HSE06@PBE run on (11-20)-oriented trigonal CdZnS2 surface [P3m1], thickness t = 3.9 Å finished: theoretical band gap = 3.7 eV
PBE+D3(BJ) run on trigonal In2Ga2S3Se [P3m1], neutral In vacancy (next to 1 Ga and 3 S), 32-site supercell, all Δμ = 0 relative to the elemental phases finished: defect formation energy = 2.6 eV
SevenNet-0 (machine-learned potential) run on cubic CsRbSnCl6 [F-43m] finished: shear modulus (Hill average) = 2.67 GPa, Young's modulus (Hill average) = 7.20 GPa, highest zone-centre vibration of the computed cell = 274.5 cm⁻¹, energy of mixing from Cs2SnCl6 and Rb2SnCl6 in the Fm-3m structure = 1.568 meV/atom, Poisson's ratio (Hill average) = 0.346, longitudinal speed of sound in a polycrystal = 1.935 km/s
PBE+D3(BJ) run on monoclinic HfZrS4 [C2/m] finished: volume = 22 Å³/atom
DFT (LDA) run on orthorhombic SnO [Pmn2_1], 2D sheet, number of layers: 1 (remark: doubtful: it relaxed to a cell whose proportions differ from the given one's by over 8%) finished: cleavage energy = 0.3 J/m2
revPBE+D3(BJ) run on tetragonal SnCuO2 [P4mm], 2D sheet, 3L (remark: doubtful) finished: work function = 5.1 eV
DFT (PBE) run on (10-10)-oriented alpha-Ti surface, thickness t = 10.2 Å finished: mean distance to the nearest neighbour = 2.844 Å, distance between the film's outermost nuclei = 8.299 Å, shortest distance between two atoms = 2.835 Å
optB88-vdW run on YGa2 [P6/mmm], (11-20) surface, 8.5 Å film finished: density of states within about 0.2 eV of the Fermi level = 0.743 states/eV per atom
DFT (r2SCAN) run on MoVS3Te [Pm], sheet, 2 layers finished: theoretical band gap = 0.0 eV
PBE+U run on orthorhombic BaSrZrTiO6 [Pmmm] finished: mean electron mass = 0.63 m_e
HSE06@PBE run on RhTaO4 [I41md], (110) surface, 7.1 Å film finished: electron affinity = 5.5 eV
HSE06@PBE run on (11-20)-oriented trigonal Cd2MgS3 surface [P3m1], thickness t = 8.2 Å finished: theoretical band gap = 3.1 eV
hybrid DFT (HSE06) run on rhombohedral GeBi2Te4 [R-3m], 2D sheet, number of layers: 1 finished: theoretical band gap = 1.4 eV; vs experiment: bulk GeBi2Te4 (R-3m): band gap = 0.2 eV
DFT (PBE) run on PdSeS [Pca21], neutral S vacancy, 24-atom cell (remark: doubtful) finished: density of states within about 0.4 eV of the Fermi level = 0.302 states/eV per atom
DFT (PBEsol) run on (100)-oriented TiO2-B surface, thickness t = 5.8 Å finished: electron affinity = 4.6 eV; vs experiment: TiO2 (phase not stated): electron affinity = 3.9 eV
DFT (r2SCAN) run on tetragonal Li3PS4 [I-42m] finished: static permittivity = 7